DFT results

With r2SCAN, we obtain for In2Ge2O7 (No. 227) a volume of 11 Å³/atom. Experimentally, In2Ge2O7 (C2/m) has a volume of 12.54 Å³/atom (diffraction).
Calculations on ZrTa5C5 (C2/m) with PBEsol yield a volume of 12 Å³/atom.
With r2SCAN, we obtain for PrZnGa3 (I4mm) a volume of 19 Å³/atom.
With r2SCAN, we obtain for Sc3Si5 (P-62m) a volume of 17 Å³/atom.
With r2SCAN, we obtain for VCrMgO4 (No. 74) a volume of 10 Å³/atom.
Calculations on Ga2Sc5Sb2 (No. 64) with r2SCAN yield a volume of 22 Å³/atom.
With PBEsol, we obtain for antiperovskite GaCr3N a volume of 11 Å³/atom.
Calculations on NbNaRb2S4 (No. 70) with r2SCAN+rVV10 yield a volume of 31 Å³/atom.